{"formula": "layered perovskite Nd2Ti2O7", "xc": "BLYP", "optical permittivity ε_opt": 5.24}
{"formula": "L12 UAl3", "xc": "PBE0", "mean atomic volume [Å³ per atom]": 19.7, "measured": "volume = 19.23 Å³/atom (diffraction)"}
{"formula": "AgInTe2", "sg": "I-42d", "xc": "vdW-DF-cx", "a [Å]": 6.457, "c [Å]": 12.807, "measured": "a = 6.42, c = 12.59 Å (chalcopyrite, 298 K)"}
{"formula": "cubic Nb3Sn", "xc": "r2SCAN0", "mean atomic volume [Å³ per atom]": 18.4, "measured": "volume = 18.49 Å³/atom (diffraction)"}
{"formula": "WTe2", "sg": "Pmn21", "xc": "r2SCANh", "mean atomic volume [Å³ per atom]": 27.8}
{"formula": "filled skutterudite CeOs4P12", "xc": "vdW-DF3-opt2", "Ce spin moment [Bohr magnetons]": 0.00}
{"formula": "CsDyZnTe3", "sg": "Cmcm, No. 63", "xc": "PBE+D3", "formation energy per atom [eV/atom]": -1.07}
{"formula": "forsterite (Mg2SiO4)", "xc": "vdW-DF-cx", "formation energy per atom [eV/atom]": -2.94, "measured": "formation enthalpy = -2176.9 kJ/mol, or -3.2232 eV/atom (forsterite, 298 K)"}
{"formula": "rock salt KBr", "xc": "rVV10", "a [Å]": 6.554, "measured": "a = 6.57 Å (cubic)"}
{"formula": "Nb3Au", "sg": "Pm-3n, No. 223", "xc": "revPBE", "a [Å]": 5.258, "measured": "a = 5.2 Å (experimental value quoted from earlier compilations)"}
{"formula": "CsPbI2Br", "sg": "Pnma", "xc": "AM05", "mean atomic volume [Å³ per atom]": 45.8, "measured": "CsPbI2Br (P21/m): volume = 48.16 Å³/atom (295 K, diffraction)"}
{"formula": "fluorite ThO2", "xc": "rVV10", "mean atomic volume [Å³ per atom]": 15.1, "measured": "volume = 14.63 Å³/atom (diffraction)"}
{"formula": "Rb4Ge(P2Se6)2", "sg": "Pca21, No. 29", "xc": "B3LYP", "remark": "it relaxed far from the starting structure", "formation energy per atom [eV/atom]": -0.63}
{"formula": "rock salt TiC", "sg": "Fm-3m, No. 225", "xc": "optB86b-vdW", "mean atomic volume [Å³ per atom]": 10.1, "measured": "volume = 10.13 Å³/atom (diffraction)"}
{"formula": "type-I clathrate Ba4Au3Ge20", "xc": "revTPSS", "formation energy per atom [eV/atom]": -0.36}
{"formula": "rock salt MgS", "xc": "r2SCAN+D4", "elastic stiffness constant C33 [GPa]": 158, "elastic stiffness constant C44 [GPa]": 61.1, "elastic stiffness constant C66 [GPa]": 61.1}
{"formula": "InAlP2", "sg": "I-42d", "case": "on the r2SCAN structure", "xc": "mTASK", "computed band-gap energy [eV]": 2.94, "measured": "In0.5Al0.5P (zincblende random alloy, F-43m): smallest direct gap = 2.6 eV (film, low-temperature optical absorption)"}
{"formula": "NiPS3", "sg": "C2/m, No. 12", "xc": "r2SCAN+D4", "remark": "in its own antiferromagnetic order", "net magnetization [μB/atom]": 0.00}
{"formula": "PrFe4P12", "sg": "Im-3, No. 204", "xc": "BLYP", "remark": "4f moments left out", "net magnetization [μB/atom]": 0.00}
{"formula": "Li2In2SiS6", "sg": "Cc, No. 9", "xc": "rVV10", "a [Å]": 12.218, "cell length b [Å]": 7.019, "c [Å]": 12.225, "beta [°]": 110.52, "measured": "a = 12.074, b = 7.022, c = 12.08 Å (single crystal, 296 K, single-crystal diffraction, on the paper's own axes)"}
{"formula": "trigonal Mg3Bi2", "xc": "DFT (PBE)", "formation energy per atom [eV/atom]": -0.22, "measured": "formation enthalpy = -36.5 kcal/mol"}
{"formula": "Rb2TeI6", "sg": "Fm-3m", "case": "on the r2SCAN+rVV10 structure", "xc": "B3LYP", "computed E_g (direct) [eV]": 2.50}
{"formula": "CeSn3", "sg": "Pm-3m, No. 221", "xc": "rVV10", "incompressibility [GPa]": 55, "measured": "bulk modulus = 54.3 GPa (Cu3Au type)"}
{"formula": "Cr5Ge3", "sg": "I4/mcm", "xc": "revPBE+D3", "Cr spin moment [Bohr magnetons]": 0.76}